Computed values

According to r2SCAN+U, Cs4NiVO6 (space group P-1) (remark: the magnetic order is undecided) has a largest atomic moment of 0.85 μB, a magnetisation of 0.04 T and a lead of parallel spins over the best other order of 0.0 meV per magnetic atom. According to DFT (r2SCAN), Ni₇Pd (space group Fm3̄m, No. 225) has a largest atomic moment of 0.88 μB, a magnetisation of 0.73 T, a size of the spin polarisation at Fermi level of 77 % and a lead of parallel spins over the best other order of 66 meV per magnetic atom. According to DFT (r2SCAN), Sc₆Al₂N (space group Fm3̄m, No. 225) (remark: the magnetic order is undecided) has a largest atomic moment of 0.06 μB, a magnetisation of 0.06 T, a size of the spin polarisation at Fermi level of 2 % and a lead of parallel spins over the best other order of 1 meV per magnetic atom. In experiments on YCo4Ga (alloy, P6/mmm), the saturation moment per atom is 0.7167 μB (4 K, magnetisation to 9 T). In experiments on YCo4Ga (alloy, P6/mmm), the ordered moment is 1.6 μB (for Co, 2 K, powder neutron diffraction). According to revTPSS, YCo₄Ga (space group Cmmm, No. 65) has a largest atomic moment of 1.51 μB, a magnetisation of 0.00 T, a size of the spin polarisation at Fermi level of 0.00 % and a lead of parallel spins over the best other order of -8 meV per magnetic atom. According to DFT (r2SCAN), Ni₁₂O₁₃ (space group R3̄, No. 148) has a largest atomic moment of 1.54 μB, a magnetisation of 0.00 T, a size of the spin polarisation at Fermi level of 0.00 % and a lead of parallel spins over the best other order of -93 meV per magnetic atom. At the DFT (r2SCAN) level, CoMn₅O₄ (space group P4mm, No. 99) (remark: the magnetic order is undecided) shows a largest atomic moment of 4.04 μB, a magnetisation of 0.55 T, a size of the spin polarisation at Fermi level of 4 % and a lead of parallel spins over the best other order of -57 meV per magnetic atom. According to DFT (r2SCAN), V₃CrCoB₄ (space group Cm, No. 8) (remark: the magnetic order is undecided) has a largest atomic moment of 0.40 μB, a magnetisation of 0.00 T, a size of the spin polarisation at Fermi level of 0.00 % and a lead of parallel spins over the best other order of -0.5 meV per magnetic atom. According to r2SCAN+U, CuPdO2 (space group Pmna) has a largest atomic moment of 0.64 μB, a magnetisation of 0.00 T and a lead of parallel spins over the best other order of -32 meV per magnetic atom. At the r2SCAN+U level, Nb₂VO₄ (space group Pbcn, No. 60) shows a largest atomic moment of 2.22 μB, a magnetisation of 0.00 T and a lead of parallel spins over the best other order of -80 meV per magnetic atom. According to r2SCAN+rVV10, Rb2CuPd2S4 (space group Fmmm) has a largest atomic moment of 0.34 μB, a magnetisation of 0.00 T and a lead of parallel spins over the best other order of -29 meV per magnetic atom. According to r2SCAN+U, Cs6MnO4 (space group P63mc) has a largest atomic moment of 3.97 μB, a magnetisation of 0.00 T and a lead of parallel spins over the best other order of -1 meV per magnetic atom. According to DFT (r2SCAN), GdIr₃O₆ (space group C2/m, No. 12) (remark: the magnetic order is undecided) has a largest atomic moment of 6.86 μB, a magnetisation of 0.63 T and a lead of parallel spins over the best other order of 0.0 meV per magnetic atom. According to DFT (r2SCAN), YbMg₂Nb₆O₁₁ (space group P3̄m1, No. 164) (remark: the magnetic order is undecided) has a largest atomic moment of 0.31 μB, a magnetisation of 0.00 T, a size of the spin polarisation at Fermi level of 67 % and a lead of parallel spins over the best other order of 0.0 meV per magnetic atom. According to r2SCAN+rVV10, Sr₂ZnTaO₆ (space group I4/m, No. 87) has a largest atomic moment of 0.15 μB, a magnetisation of 0.09 T, a size of the spin polarisation at Fermi level of 85 % and a lead of parallel spins over the best other order of 18.5 meV per magnetic atom. According to r2SCAN+U, TiV₂O₆ (space group Pnnm, No. 58) has a largest atomic moment of 0.81 μB, a magnetisation of 0.00 T and a lead of parallel spins over the best other order of -2 meV per magnetic atom. According to DFT (r2SCAN), BaCuOSe (space group Cmme, No. 67) (remark: the magnetic order is undecided) has a largest atomic moment of 0.45 μB, a magnetisation of 0.06 T, a size of the spin polarisation at Fermi level of 16 % and a lead of parallel spins over the best other order of 3 meV per magnetic atom. At the DFT (r2SCAN) level, CaCoO₂ (space group R3̄m, No. 166) shows a largest atomic moment of 2.59 μB, a magnetisation of 0.00 T and a lead of parallel spins over the best other order of -1 meV per magnetic atom. According to r2SCAN+U, BaMn₂VO₄(AsO₄) (space group Ibca, No. 73) has a largest atomic moment of 4.17 μB, a magnetisation of 0.00 T and a lead of parallel spins over the best other order of -45 meV per magnetic atom. According to r2SCAN+U, alpha-MnTe₂O₅ has a largest atomic moment of 4.38 μB, a magnetisation of 0.00 T and a lead of parallel spins over the best other order of -4 meV per magnetic atom. According to DFT (r2SCAN), ScMn₂Pd₉ (space group P4/mmm, No. 123) has a largest atomic moment of 4.18 μB, a magnetisation of 0.00 T, a size of the spin polarisation at Fermi level of 0.00 % and a lead of parallel spins over the best other order of -9 meV per magnetic atom. According to DFT (r2SCAN), Li₂Ni₃Co₃TiO₉ (space group P31m, No. 157) has a largest atomic moment of 2.51 μB, a magnetisation of 0.22 T and a lead of parallel spins over the best other order of -73 meV per magnetic atom. At the r2SCAN+U level, TaVO4 (space group I41/a) shows a largest atomic moment of 1.55 μB, a magnetisation of 0.35 T and a lead of parallel spins over the best other order of 1 meV per magnetic atom. As measured, FePd (L1_0, P4/mmm) has a saturation magnetisation of 1.382 T (298 K). As measured, FePd (P4/mmm) has an ordered moment of 3.01 μB (for Fe, extrapolated from room temperature to 0 K, by neutron diffraction). At the DFT (r2SCAN) level, FePd (space group I4₁/amd, No. 141) shows a largest atomic moment of 3.28 μB, a magnetisation of 1.49 T, a size of the spin polarisation at Fermi level of 75 % and a lead of parallel spins over the best other order of 83 meV per magnetic atom. At the r2SCAN+U+rVV10 level, GeVF₈ (space group Pmna, No. 53) shows a largest atomic moment of 0.75 μB, a magnetisation of 0.00 T and a lead of parallel spins over the best other order of -8 meV per magnetic atom.